DFT results

Ru | RPBE (remark: without LO-TO splitting) | maximum zone-center phonon frequency (no LO-TO splitting): 240 cm^-1
Mo5NbW in Fmm2, orthorhombic | PBE | DOS near EF (about ±0.2 eV): 0.525 states/eV per atom
V2O3 in R-3m, -0.8% biaxial strain in the (0001) plane | PET-MAD-S 1.6 (machine-learned potential) | strain energy per atom: 2.494 meV atom⁻¹ | mean in-plane stress (negative in compression): -2.650 GPa
CuPt-ordered In0.5Al0.5P in R3m, rhombohedral | PW91 | calculated Eg^dir: 1.607 eV [experiment: In0.5Al0.5P (alloy, F-43m): smallest direct gap 2.69 eV (film, 5 K)]
C5Mo2TaW2 in P3m1, trigonal, P3m1-ordered, unlike-pair fraction 20% | PET-MAD-S 1.6 (machine-learned potential) | V/N: 10.7 Å3/atom
MgSiO3 in Pbcn, +2.4% biaxial strain in the (001) plane | LDA | calculated bandgap energy: 4.55 eV [experiment: unstrained MgSiO3 (enstatite, Pbca): band gap 8.8 eV (300 K, normal-incidence specular reflectance)]
Ge4SSe2Te in Pm, monoclinic, under uniaxial strain of +2.4% in the [100] direction | rev-vdW-DF2 (remark: doubtful: the k-points may have missed a band edge, or a crossing of bands) | hole effective mass (harmonic mean over directions): 1.503 m_e
TiCoGe2 in Pmn21 | PBEsol | DOS near EF (about ±0.2 eV): 0.594 states/eV per atom
CN3Ti4 in C2/m, monoclinic, (001) plane strained biaxially by +1.2% | PET-OMat-S (machine-learned potential) | V/N: 9.9 Å3/atom
ordered GaSe0.75S0.25, two-dimensional crystal | HSE06@PBE (remark: doubtful) | conduction band minimum below the vacuum level: 3.53 eV
Cu4TiS4 in I-42m, -1.5% biaxial strain in the (001) plane | LDA | calculated Eg^dir: 1.796 eV
AlBIn4P6 in P3m1, trigonal | PBEsol | formation energy from the elements: -0.07 eV/atom